Calculated properties

formula, space group, method, modulus of rigidity [GPa], E-modulus [GPa], Poisson ratio, crystallographic density Dx [g/cc], incompressibility K [GPa], AU, lab value
TiBa2Se3S, Immm, r2SCAN+rVV10, 28.2, 72.7, 0.29, 5.09, 56.9, 0.47, -
C9H11BO4, P-1, r2SCAN+rVV10, 7.8, 20.1, 0.28, 1.52, 13.9, 4.1, -
Al3Hf3C, Fd-3m, DFT (r2SCAN), 90.3, 224, 0.24, 9.10, 144, 0.02, -
MoMnTeO6, P21212, r2SCAN+U+rVV10, 32.1, 83.1, 0.29, 5.19, 62.3, 1.2, -
AuLaSr, Cmcm, DFT (r2SCAN), 14.6, 38.0, 0.30, 7.34, 31.2, 0.43, -
BaZrS3 (barium zirconium sulfide), C2/m, r2SCAN+rVV10, 18.1, 47.9, 0.33, 4.22, 43.7, 6.1, "BaZrS3 (Pnma): Young's modulus = 84.2 GPa (single crystal, nanoindentation)"
Ga2Se2S, Cc, DFT (r2SCAN), 22.5, 55.2, 0.23, 4.49, 31.9, 0.45, -
Ca4LaSe5, I4/mmm, r2SCAN+rVV10, 37.4, 92.4, 0.24, 4.37, 58.2, 0.76, -
Sr2Ir4GeAs3, P-4m2, DFT (r2SCAN), 59.1, 156, 0.32, 11.1, 141, 0.07, -
IrY4Te2Se, P2/m, r2SCAN+rVV10, 36.5, 92.9, 0.27, 6.82, 67.9, 0.73, -
Pd12Cr3Mg, P4/mmm, DFT (r2SCAN), 54.4, 147, 0.35, 10.2, 161, 1.4, -
MgCu2SiSeS3, Cm, DFT (r2SCAN), 30.6, 81.1, 0.32, 3.80, 77.0, 0.76, -
Sc6Sb5Te, C2/m, r2SCAN+rVV10, 44.2, 110, 0.25, 5.54, 72.5, 0.90, -
MnO5S, C2/c, r2SCAN+U, 56.7, 141, 0.24, 3.58, 89.3, 1.4, -
Hf2Co2Ir2InAl, P-4m2, DFT (r2SCAN), 86.6, 226, 0.30, 13.4, 190, 0.47, -
Hf8C5N3, R-3m, DFT (r2SCAN), 204, 485, 0.19, 13.1, 260, 0.01, -